Crystal; Symmetry; Case; expt.; Method; Remark; Result
Nb2 O6 Pb1 Sr1; P4/mmm; -; -; PBEsol; -; DOS near E_F (about ±0.2 eV) 0.324 states/eV per atom
alpha-WC; -; -; shear modulus 265 GPa, Young's modulus 696 GPa (simple hexagonal), C11 720 GPa (single crystal, ultrasonic pulse-echo), C12 254 GPa (single crystal, ultrasonic pulse-echo), C13 267 GPa (single crystal); PBEsol; -; "DOS near E_F (about ±0.2 eV) 0.145 states/eV per atom; G_H 295.3 GPa; aggregate Young's modulus Y (VRH) 714.4 GPa; C11 736.1 GPa; C12 244.7 GPa; C13 190.0 GPa"
Bi2 Ni1 O6 Si1; R3; -; -; MACE-MPA-0 (machine-learned potential); -; volume per atom 11.6 Å³ per atom
Br1 Cl5 Ru2; Amm2; +1.5% biaxial strain in the (001) plane; -; PBE+D3(BJ); -; volume per atom 23.6 Å³ per atom
Al1 Ga2 N1 Sb2; I-4m2; -; -; PBE; -; DOS near E_F (about ±0.2 eV) 0.333 states/eV per atom
Ge2 Si2 Ta1 Ti3; Pmmm; -; -; r2SCAN; -; formation energy per atom -0.40 eV per atom
Bi1 Br3; P6322; -4.5% biaxial strain in the (0001) plane; -; LDA; -; theoretical minimum vertical band gap 1.992 eV
Au1 Co1 Cs2 F6; Fm-3m; -; -; PBEsol; doubtful; "unit-cell edge length a 8.606 Å; mean bond length between the Au site and its 6 nearest neighbours 2.420 Å"
As3 Ga5 P2; Cm; +4.5% uniaxial strain along [100], other dimensions held; unstrained GaAs0.6P0.4 (alloy, F-43m): band gap 1.91 eV (300 K); HSE06@PBE; -; theoretical band gap 1.24 eV
Al1 Ga2 P3; I-4m2; -; -; SevenNet-0 (machine-learned potential); -; formation energy per atom -0.50 eV per atom
HfSnSe4; P-3m1; -1.6% biaxial strain in the (0001) plane; -; HSE06@PBE; -; theoretical minimum vertical band gap 1.601 eV
Ge2 Nb1 Si2 Ti1; F222; -; -; PBEsol; -; formation energy per atom -0.55 eV per atom